According to r2SCAN+rVV10, C6H10Cl4N4Pt (No. 2) has a cell volume per atom of 12.1 Å3/atom. As measured, it has a volume of 12.15 Å³/atom (293 K, diffraction).
At the r2SCAN level, K3MoS4 (I-43m) shows a cell volume per atom of 28.5 Å3/atom.
At the SevenNet-l3i5 (machine-learned potential) level, SrHfTeO6 (No. 149) shows a cell volume per atom of 15.2 Å3/atom.
At the PBEsol level, ordered Ga0.625Al0.375As (No. 160) (R3m order with 38% unlike pairs) shows a cell volume per atom of 22.8 Å3/atom.
At the PBEsol level, Ca2Nb2O7 (No. 12) (+1% biaxial strain in the (001) plane) shows a cell volume per atom of 16.0 Å3/atom. When unstrained Ca2Nb2O7 (Pna21) is measured, the volume is 12.73 Å³/atom (293 K, diffraction).
According to rVV10, C6H10Te6 (No. 5) (at 6 GPa) has a cell volume per atom of 13.1 Å3/atom.
According to r2SCAN, Mn3P (No. 82) (remark: doubtful) has a cell volume per atom of 12.9 Å3/atom. When Mn3P (I-4) is measured, the volume is 12.13 Å³/atom (diffraction).
At the PBEsol level, Ta4FeZn (No. 123) shows a cell volume per atom of 15.8 Å3/atom.
At the r2SCAN level, SrCo2Ga2 (Fddd) shows a cell volume per atom of 18.2 Å3/atom.
According to r2SCAN, CuWSe4 (No. 13) has a cell volume per atom of 21.1 Å3/atom.
According to r2SCAN, InAl5P3Sb3 (P3m1) has a cell volume per atom of 25.6 Å3/atom.
At the PET-OMat-S (machine-learned potential) level, TiVPd10 (No. 12) shows a cell volume per atom of 15.0 Å3/atom.
According to revTPSS, ordered In0.5Al0.5P0.5As0.5 (No. 156) has a cell volume per atom of 24.3 Å3/atom.
At the PET-MAD-S 1.6 (machine-learned potential) level, CuAgGa4As2Te4 (No. 21) (at 2 GPa) shows a cell volume per atom of 26.0 Å3/atom.
At the PET-MAD-S 1.6 (machine-learned potential) level, In3Te2 (No. 166) shows a cell volume per atom of 30.7 Å3/atom.
At the r2SCAN level, VPt3Zn2 (No. 123) (-1.6% biaxial strain in the (001) plane) shows a cell volume per atom of 14.0 Å3/atom.